Calculated properties

Within hybrid DFT (HSE06), Tl2HSBr (space group P21/m) is found to have a calculated band gap of 2.46 eV.

As measured, GaTe0.5Se0.5 (alloy, monoclinic, C2/m) has a band gap of 1.8 eV (nanostructure, photoluminescence). Within HISS+SOC, Ga₂TeSe (space group No. 6) is found to have a calculated band gap of 1.16 eV.